Q: What does DFT (r2SCAN) give for RhPt2Sn in P4/mmm, no. 123?
A: The average DOS within approximately ±0.2 eV of the Fermi level is 0.627 states/eV per atom and the average band velocity magnitude at E_F is 3.055 10⁵ m/s.

Q: What does DFT (r2SCAN) give for Sr2Ir2AlSi in P4mm, no. 99 (-4.5% biaxial strain in the (001) plane, other dimensions held)?
A: The average DOS within approximately ±0.2 eV of the Fermi level is 0.590 states/eV per atom, the ΔE vs. the undeformed cell is 69.26 meV per atom and the average in-plane stress (σ_xx + σ_yy)/2 (tensile > 0) is -11.10 GPa.

Task: estimate the WC+SOC result for L10 VRh.
Answer: average DOS within approximately ±0.2 eV of the Fermi level 1.094 states/eV per atom and average band velocity magnitude at E_F 4.346 10⁵ m/s

Task: estimate the DFT (r2SCAN) result for cubic ReO3 (+1% uniaxial strain along [111]).
Answer: average DOS within approximately ±0.2 eV of the Fermi level 0.216 states/eV per atom, average band velocity magnitude at E_F 8.840 10⁵ m/s, Drude ħω_p (rms average over x, y and z) 5.843 eV, ω_p (basal plane) 5.816 eV, Drude ħω_p (c-axis component) 5.897 eV and ⟨ρλ⟩ (orientational average) 13.03 10⁻¹⁶ Ω m²
In the lab, unstrained ReO3 (Pm-3m) shows a plasma energy of 5.5 eV.